First-principles data

Q: What does PBEsol give for Ge3 Ta5 (space group I4/mcm) (biaxially strained by +2.4% in the (001) plane)?
A: The cell volume per atom is 16.8 Å3/atom.

As measured, Cd1 S1 (F-43m) has a volume of 24.81 Å³/atom (diffraction).
Task: estimate the PET-OMat-S (machine-learned potential) result for Cd1 S1 (space group P3m1).
Answer: cell volume per atom 26.2 Å3/atom

Q: What does PBEsol give for K2TaSbO6 (space group P4/mmm)?
A: The cell volume per atom is 12.6 Å3/atom.

Experiment gives unstrained Ga2 Y1 (P6/mmm) a volume of 21.05 Å³/atom (diffraction).
Task: estimate the LAK result for Ga2 Y1 (space group P6/mmm) (+3% strain applied along the [0001] axis).
Answer: cell volume per atom 22.0 Å3/atom

Experimentally, unstrained Na2Si2O5 (P21/c) has a volume of 13.64 Å³/atom (diffraction).
Q: What does r2SCAN give for Na2Si2O5 (space group P4/mmm) (+1% biaxial strain in the (100) plane)?
A: The cell volume per atom is 9.5 Å3/atom.

Task: estimate the PBE result for Co2GaAl (space group P4/mmm) (+1.6% biaxial strain in the (100) plane).
Answer: cell volume per atom 12.0 Å3/atom

Q: What does SevenNet-0 (machine-learned potential) give for Hg1 S1 Sn1 Te1 (space group P4/mmm) (1.5 GPa)?
A: The cell volume per atom is 26.7 Å3/atom.

Q: What does PBE give for NbTiO4 (space group Cmmm)?
A: The cell volume per atom is 11.3 Å3/atom.